Calculated properties

With r2SCAN, we obtain for CuEuP<sub>2</sub>Rh [P4/nmm, no. 129] an energy of formation of -0.9 eV/atom.
With r2SCAN, we obtain for AlCeNi<sub>4</sub> [Cmmm, no. 65] an energy of formation of -0.5 eV/atom.
With r²SCAN+U, we obtain for Fe2V2MoO11 [P3] an energy of formation of -2.0 eV/atom.
Calculations on H<sub>2</sub>MgRh<sub>7</sub> [P4/mmm, no. 123] with PBE yield an energy of formation of -0.1 eV/atom.
Calculations on NiO<sub>10</sub>Te<sub>2</sub>V<sub>2</sub> [P-1, no. 2] with r²SCAN+U yield an energy of formation of -1.7 eV/atom.
Calculations on Cs<sub>2</sub>F<sub>6</sub>FeNa [P-3m1, no. 164] with r²SCAN+U yield an energy of formation of -2.9 eV/atom.
Calculations on Cr<sub>2</sub>FeTe<sub>4</sub> [C2/m, no. 12] with r2SCAN yield an energy of formation of -0.3 eV/atom.
With r2SCAN, we obtain for GaLuMn<sub>6</sub>Si<sub>5</sub> [P4mm, no. 99] an energy of formation of -0.3 eV/atom.
Calculations on Al<sub>3</sub>Ge<sub>2</sub>RuY<sub>3</sub> [P-62m, no. 189] with PBE yield an energy of formation of -0.8 eV/atom.
With r²SCAN+U, we obtain for Rb2FeF5 [P4/mmm] an energy of formation of -2.9 eV/atom.
In experiments on F3Ga (R-3c), the formation enthalpy is -1163 kJ/mol (hexagonal). With PBE, we obtain for F<sub>3</sub>Ga [R-3c, no. 167] an energy of formation of -2.6 eV/atom.
Calculations on K<sub>2</sub>PtSb<sub>2</sub> [Cmmm, no. 65] with r2SCAN yield an energy of formation of -0.6 eV/atom.
Calculations on Cl<sub>6</sub>Cs<sub>2</sub>Pt [Fm-3m, no. 225] with PBE yield an energy of formation of -1.3 eV/atom.
With r2SCAN, we obtain for AlF<sub>6</sub>Rb<sub>3</sub> [Fm-3m, no. 225] an energy of formation of -3.4 eV/atom.
With r2SCAN, we obtain for Mo3As [Pm-3n] an energy of formation of 0.0 eV/atom.
With PBE, we obtain for BaTaNbO6 [P312] an energy of formation of -2.9 eV/atom.
With r²SCAN+U, we obtain for K2CoPdF6 [P-1] an energy of formation of -2.4 eV/atom.
With r2SCAN, we obtain for As<sub>2</sub>O<sub>6</sub>Sr [P-31m, no. 162] an energy of formation of -1.9 eV/atom.
In the lab, Cu2SnS3 (Cc) shows a formation enthalpy of -263.8 kJ/mol (powder, measured enthalpy of 2CuS + SnS reaction). With r2SCAN, we obtain for Cu2SnS3 [Cc] an energy of formation of -0.4 eV/atom.
Calculations on CdInPt<sub>4</sub>Tm<sub>2</sub> [P4/mmm, no. 123] with PBE yield an energy of formation of -0.9 eV/atom.
Calculations on Cu<sub>2</sub>NiO<sub>4</sub> [P2/m, no. 10] with r2SCAN yield an energy of formation of -0.7 eV/atom.
Calculations on Pt<sub>4</sub>ScSn<sub>2</sub>Tm [P4/mmm, no. 123] with PBE yield an energy of formation of -0.9 eV/atom.
With r2SCAN, we obtain for Ac<sub>2</sub>GePt [Fm-3m, no. 225] an energy of formation of -0.9 eV/atom.
With r2SCAN, we obtain for CCr<sub>3</sub>N [Cmcm, no. 63] an energy of formation of -0.2 eV/atom.
With r2SCAN, we obtain for Al<sub>3</sub>C<sub>3</sub>Er [P6<sub>3</sub>/mmc, no. 194] an energy of formation of -0.5 eV/atom.
With HSE06, we obtain for AlCNSi [P3m1, no. 156] an energy of formation of -0.9 eV/atom.
With r²SCAN+U, we obtain for FeLaO<sub>6</sub>Rh [P2<sub>1</sub>/m, no. 11] an energy of formation of -1.8 eV/atom.
With PBEsol, we obtain for NiBe3Al2 [Cmcm] an energy of formation of -0.3 eV/atom.
In experiments on BaMoO3 (Pm-3m), the formation enthalpy is -1234 kJ/mol. With r²SCAN+U, we obtain for BaMoO<sub>3</sub> [P2<sub>1</sub>/m, no. 11] an energy of formation of -2.6 eV/atom.
With r²SCANh, we obtain for BiInO<sub>3</sub> [R3c, no. 161] an energy of formation of -1.5 eV/atom.
With vdW-DF-cx, we obtain for Be<sub>2</sub>I<sub>2</sub>Se [I-4m2, no. 119] an energy of formation of -0.6 eV/atom.
With PBE, we obtain for AsBaNa [P-62m, no. 189] an energy of formation of -0.9 eV/atom.